AuBi [P4/nmm, tetragonal], on the lattice of InBi by r²SCAN+rVV10 => density of states N(E) averaged over approximately E$_{F}$ ± 0.4 eV 0.714 states/eV per atom, ω$_{max}$(Γ) of the simulation cell 97.86 cm-1
PbGe2SnTe5 [P3m1], P3m1 order with 10% unlike pairs by vdW-DF-cx => density of states N(E) averaged over approximately E$_{F}$ ± 0.4 eV 0.538 states/eV per atom
Mo3ReS7Te [Cm, monoclinic], +2.25% (100) biaxial strain by PBE+D3(BJ) => density of states N(E) averaged over approximately E$_{F}$ ± 0.4 eV 0.258 states/eV per atom, strain energy E$_{s}$ 11.50 meV/atom, direction-averaged in-plane stress σ$_{ip}$ (positive for tension) 4.379 GPa
IrAl$_{5}$ [R$\bar{3}$c, rhombohedral] by r2SCAN => density of states N(E) averaged over approximately E$_{F}$ ± 0.4 eV 0.372 states/eV per atom
antiperovskite Mn$_{3}$GaC, spins ferromagnetic by PBE => density of states N(E) averaged over approximately E$_{F}$ ± 0.4 eV 0.887 states/eV per atom, spin polarisation near the Fermi level -32.00 %, maximum site-projected spin moment 1.413 μB; vs measured: Mn3GaC (Pm-3m): ordered moment 1.54 μB (powder, for Mn, 150 K, neutron diffraction)
HfTi$_{7}$N$_{8}$ [P2/m, monoclinic], -1.5% biaxial strain in the (100) plane, other dimensions held by PBEsol => density of states N(E) averaged over approximately E$_{F}$ ± 0.4 eV 0.378 states/eV per atom, strain energy E$_{s}$ 10.51 meV/atom, direction-averaged in-plane stress σ$_{ip}$ (positive for tension) -11.85 GPa
MnFe$_{2}$Co$_{4}$Ni$_{5}$ [Pmmm, orthorhombic] by PBE => density of states N(E) averaged over approximately E$_{F}$ ± 0.4 eV 1.006 states/eV per atom, spin polarisation near the Fermi level -17.06 %, maximum site-projected spin moment 2.720 μB
W$_{2}$MoVS$_{8}$ [Pmm2, orthorhombic], +1.5% biaxial strain in the (010) plane by LDA => density of states N(E) averaged over approximately E$_{F}$ ± 0.4 eV 0.234 states/eV per atom, strain energy E$_{s}$ 6.901 meV/atom, direction-averaged in-plane stress σ$_{ip}$ (positive for tension) 4.297 GPa